DFT results

Calculations on Cd2Zn2STe3 (P3m1, no. 156) with DFT (PBEsol) yield a bulk modulus of 47 GPa.
With HSE06 hybrid DFT, we obtain for tetragonal AgGaS2 (ε = +2.4% along [110], all other strain components zero) a calculated minimum direct band gap of 2.176 eV, a strain energy of 3.908 meV per atom and a uniaxial stress σ (positive in tension) of 2.344 GPa. In the lab, unstrained AgGaS2 (chalcopyrite, I-42d) shows a band gap of 2.73 eV (300 K).
Calculations on BaSrPt2Ge6 (Amm2) (-1% uniaxial strain along [001]) with PET-MAD-S 1.6 (machine-learned potential) (remark: without LO-TO splitting) yield a highest optical phonon frequency at Γ of 217 cm^-1.
Calculations on Ni2B (P63/mmc) with r2SCAN meta-GGA (remark: without LO-TO splitting) yield a highest optical phonon frequency at Γ of 668 cm^-1.
Calculations on PbSi4C (Imm2, no. 44) (-3.6% [010] uniaxial strain) with DFT (PBEsol) yield a V/N of 18.7 Å3/atom.
Calculations on Ta4Si2CN (P-3m1) with DFT (PBEsol) yield an electron-phonon resistivity at 300 K of 29.1 uOhm cm.
With r2SCAN meta-GGA, we obtain for Ta3RuCN3 (Pm, no. 6) a density of electronic states g(E) within roughly 0.2 eV on either side of the Fermi level of 0.147 states/eV per atom.
Calculations on Sr2F2ClBr (P4mm, no. 99) with PET-MAD-S 1.6 (machine-learned potential) yield a lowest optical phonon frequency at Γ (imaginary shown as negative) of 92.74 cm^-1, a mean κ_lat (T = 300 K) of 2.193 W m⁻¹ K⁻¹, a κ_L perpendicular to c at room temperature of 2.672 W m⁻¹ K⁻¹, a lattice thermal conductivity κ_L along c at room temperature of 1.237 W m⁻¹ K⁻¹ and a lattice thermal conductivity (κ_xx + κ_yy + κ_zz)/3 at room temperature with one isotope per element of 2.204 W m⁻¹ K⁻¹.
With TASK, we obtain for RbKCa2Sb2 (P4mm) (remark: doubtful) a direction-averaged hole mass m_h (harmonic mean) of 2.780 mₑ.
Calculations on Cs2SeSO5 (P1) with DFT (PBEsol) yield a formation enthalpy of -1.47 eV per atom.
Calculations on YInS2 (P63/mmc) with HSE06 hybrid DFT yield a volumetric mass density of 4.320 g/cm^3, an average distance from each atom to its closest neighbor of 2.863 Å, a unit cell dimension a of 3.973 Å, a lattice constant c of 15.06 Å and a mean bond length between the Y site and its 6 nearest neighbours of 2.744 Å.
With HSE06 hybrid DFT, we obtain for Zn3Cd2In2S8 (F222, no. 22) a calculated VBM–CBM gap of 2.33 eV.
With r2SCAN meta-GGA, we obtain for K2PbSnAs2 (P3m1, no. 156) a unit cell dimension a of 4.212 Å, a lattice constant c of 12.68 Å, a volumetric mass density of 4.721 g/cm^3 and an average distance from each atom to its closest neighbor of 2.944 Å.
With r2SCAN meta-GGA, we obtain for Ba3HfZrTiO9 (P3m1, no. 156) (remark: doubtful) a direction-averaged hole mass m_h (harmonic mean) of 1.264 mₑ.
With r2SCAN meta-GGA, we obtain for Cu3AsSe4 (P-43m, no. 215) a density of electronic states g(E) within roughly 0.2 eV on either side of the Fermi level of 0.361 states/eV per atom, a modulus of rigidity (Hill average) of 23.33 GPa, a modulus of elasticity (Hill average) of 62.95 GPa, a c11 of 91.00 GPa, a c12 of 58.68 GPa and a c44 of 29.84 GPa. In experiments on Cu3AsSe4 (I-42m), the shear modulus is 25.2 GPa (298 K, ultrasound) and the Young's modulus is 70 GPa (298 K).
Calculations on Sn3Ge6Si (R3m, no. 160) with PET-OMat-S (machine-learned potential) yield a V/N of 27.2 Å3/atom.
With PBEsol+DMFT, we obtain for Ti3ZnAlIn (I4/mmm, no. 139) a largest persistent d-electron local moment in the paramagnet of 0.434 μ_B, a largest unscreened (instantaneous) d-shell local moment of 1.733 μ_B and a mass enhancement factor of 1.444.
With HSE06 hybrid DFT, we obtain for TaZr3Ga2 (Fmm2) (remark: doubtful: it includes the strain energy of another functional's geometry) a formation enthalpy of -0.47 eV per atom.
Calculations on SrPdF6 (Fm-3m) with HLE17 (remark: doubtful) yield an electron effective mass m* of 2.15 mₑ.
With PET-OMat-S (machine-learned potential), we obtain for CoNi2Ga3 (P4/mmm) (remark: without LO-TO splitting) a highest optical phonon frequency at Γ of 223 cm^-1.
With HSE06 hybrid DFT, we obtain for Cd2Be2S3Se (R3m) a calculated VBM–CBM gap of 2.65 eV.
With DFT (PBEsol), we obtain for TiNbMoCu (F-43m, no. 216) (+1% biaxial strain in (001), no Poisson relaxation) a lowest optical phonon frequency at Γ (imaginary shown as negative) of 164.9 cm^-1.
With r2SCAN meta-GGA, we obtain for LaInO3 (P63/mmc, no. 194) (remark: without LO-TO splitting) a highest optical phonon frequency at Γ of 636 cm^-1.
Calculations on AlBN2 (Cm, no. 8) with HSE06+BSE yield an E_b (lowest direct exciton) of 0.416 eV, a spectral position of the lowest-energy bright exciton of 4.365 eV and a n(589 nm) with excitonic effects of 2.359.
With r2SCAN meta-GGA, we obtain for Na2Al2SSe3 (C2, no. 5) a mean bond length between the Na site and its 4 nearest neighbours of 2.871 Å.
With DFT (PBEsol), we obtain for HfZrAu2 (Pmmm) an electron-phonon resistivity at 300 K of 22.7 uOhm cm.
Calculations on L12 TiIr3 (Pm-3m, no. 221) ((111) biaxial strain, ε = -2%) with r2SCAN meta-GGA yield a V/N of 13.8 Å3/atom. Experimentally, unstrained TiIr3 (Pm-3m) has a volume of 14.21 Å³/atom (diffraction).
With DSH, we obtain for HfSn2GeO8 (Cmm2, no. 35) a calculated VBM–CBM gap of 4.92 eV.
With DD-r2SCANH, we obtain for vacancy-ordered double perovskite Cs2SnCl6 a calculated VBM–CBM gap of 5.83 eV. As measured, it has an optical gap of 4.89 eV (powder, diffuse reflectance).
With SevenNet-l3i5 (machine-learned potential), we obtain for Li2CdGeSe2Te2 (C2, no. 5) (remark: without LO-TO splitting) a highest optical phonon frequency at Γ of 341 cm^-1.
With OFR2, we obtain for Ti6AlSi (P-6m2, no. 187) a calculated VBM–CBM gap of 0.00 eV.
Calculations on Al3Zr (P4/mmm, no. 123) (lattice parameters set to Mg3Zr values) with r2SCAN meta-GGA yield a density of electronic states g(E) within roughly 0.2 eV on either side of the Fermi level of 0.740 states/eV per atom and an average electron speed at the Fermi level of 4.530 10⁵ m/s.